SbGaN<sub>2</sub> [P-4m2]
functional: RPBE
near-Fermi-level density of states (DOS, window half-width ≈ 0.2 eV): 0.351 states/eV per atom
Fermi-surface average of v<sub>F</sub>: 3.954 10⁵ m/s

Hg<sub>2</sub>InAs [P6<sub>3</sub>/mmc], under 2 GPa pressure
functional: GGA-PBEsol
remark: doubtful
near-Fermi-level density of states (DOS, window half-width ≈ 0.2 eV): 0.253 states/eV per atom

BaCoS<sub>2</sub> [P4/nmm]
functional: revPBE
near-Fermi-level density of states (DOS, window half-width ≈ 0.2 eV): 0.678 states/eV per atom
degree of spin polarisation around E<sub>F</sub>: -9.73 %
highest spin magnetic moment among all atomic sites: 0.175 μ_B
expt.: ordered moment 3 μB (for Co, roughly, by neutron diffraction, on a powder)

Sn<sub>3</sub>Ge<sub>2</sub>Si [Cm]
functional: DFT-LDA
near-Fermi-level density of states (DOS, window half-width ≈ 0.2 eV): 0.077 states/eV per atom

TaNbMoSi6 [P2], +1% uniaxial strain along [001]
functional: GGA-PBEsol
near-Fermi-level density of states (DOS, window half-width ≈ 0.2 eV): 0.309 states/eV per atom
strain energy: 1.356 meV per atom
uniaxial stress (tension positive): 3.315 GPa

L12 Pt<sub>3</sub>Sn, under 6 GPa pressure
functional: MS2
near-Fermi-level density of states (DOS, window half-width ≈ 0.2 eV): 0.295 states/eV per atom
Fermi-surface average of v<sub>F</sub>: 3.373 10⁵ m/s

LiAgB2Si2 [P-3m1], on the lattice of LiCuB2Si2
functional: LDA (VWN)
near-Fermi-level density of states (DOS, window half-width ≈ 0.2 eV): 0.139 states/eV per atom

AuPbO<sub>2</sub> [P6<sub>3</sub>/mmc]
functional: MS2
near-Fermi-level density of states (DOS, window half-width ≈ 0.2 eV): 0.360 states/eV per atom